Compound  Space group  System  Method  Remark  Result  expt.
Cs3U2O6(PO4)  C2/c  (100) surface, ending in O over Cs, from the bulk band edges  HSE06  -  ionization potential 6.22 eV  -
Ca2RuSbO7  Fd-3m  randomly mixed alloy  r2SCAN  -  formation enthalpy -2.14 eV/atom  -
BaSr2As2  P-3m1  arsenic self-interstitial  HSE06  further charges may be stable  (+3/+2) CTL above the VBM 0.12 eV; (+3/+2) CTL below the CBM 1.90 eV; (+2/+1) CTL above the VBM 0.24 eV; (+2/+1) CTL below the CBM 1.79 eV; (+1/-1) CTL above the VBM 0.99 eV; (+1/-1) CTL below the CBM 1.03 eV  -
Rb2CuBr2Cl2  Cmce  (100) surface, ending in Br over Rb  r2SCAN+rVV10  -  out-of-plane displacement of outer bromine atoms (positive away from the slab centre) 0.01 Å  -
Sc3IrGa3Si2 (0001) surface  P-62m  terminated by Ga3Si2 over Sc3Ir  r2SCAN  -  workfunction 5.02 eV  -
KSi2P3  C2/c  dysprosium replacing potassium, 8f site at (0.17, 0.44, 0.43), most favorable growth conditions for the defect  r2SCAN with HSE06 band edges  further charges may be stable  formation energy with the Fermi level at midgap 1.60 eV  -
Mg3Hf2ZrN6 (131) surface  C2/m  terminated by Mg3Hf2ZrN6 over Mg3Hf2ZrN6, from the bulk band edges  HSE06  -  EA 2.58 eV  -
diamond cubic Si  Fd-3m  Al on Si's site next to Ga on Si's site  HSE06  -  binding energy Eb (positive means attraction) for Al_Si^-1 + Ga_Si^-1 + 2 h⁺ → (Al_Si-Ga_Si)^0 0.76 eV; binding energy Eb (positive means attraction) for Al_Si^-1 + Ga_Si^-1 + h⁺ → (Al_Si-Ga_Si)^-1 0.28 eV; binding energy Eb (positive means attraction) for Al_Si^-1 + Ga_Si^-1 → (Al_Si-Ga_Si)^-2 -0.67 eV  -
AgVO3·H2O  Pnma  silver vacancy  r2SCAN+rVV10 with HSE06 band edges  further charges may be stable  (0/-1) CTL above the VBM 0.99 eV; (0/-1) CTL below the CBM 2.34 eV  -
monoclinic silver thiocyanate (010) surface  -  terminated by S over C  r2SCAN  -  γ_surf 0.15 J/m2  -
YZn5 (10-11) surface  P6/mmm  terminated by a half-occupied layer of Zn over Zn and YZn2  r2SCAN  -  tensile surface stress τ averaged over in-plane directions 1.4 N/m  -
alpha-quartz silica  -  oxygen vacancy paired with carbon replacing silicon  PBE0  some electrons of C_Si(-2) may be the host's own; the host may rearrange around C_Si(-2)  binding energy Eb (positive means attraction) for C_Si^-2 + V_O^0 → (C_Si-V_O)^-2 1.62 eV  -
Mg6TiO8  Fm-3m  -  r2SCAN with HSE06 band edges  only lower bounds  p-type Fermi-level pinning energy relative to the valence band maximum 2.49 eV; EC − EF at the n-type dopability limit 0.35 eV  -
Na2Mn3Cl8  R-3m  (11-23) surface, ending in 0.5 Cl (out of 2 Cl) over half a plane of Mn, 1.5 Cl (out of 2 Cl) and Cl  r2SCAN+U  -  out-of-plane displacement of outer chlorine atoms (positive away from the slab centre) -0.05 Å  -
chalcopyrite cadmium germanium arsenide  -  carbon replacing arsenic, growth conditions giving the lowest defect formation energy  r2SCAN+rVV10 with HSE06 band edges  -  formation energy in the 0 charge state with the Fermi level at the valence band maximum 2.75 eV; formation energy in the -1 charge state with the Fermi level at the valence band maximum 2.77 eV  -
MnH10C8O12  P-1  -  r2SCAN+U+rVV10  -  atomic volume 9.2 Å3/atom  volume = 9.78 Å³/atom (298 K, diffraction)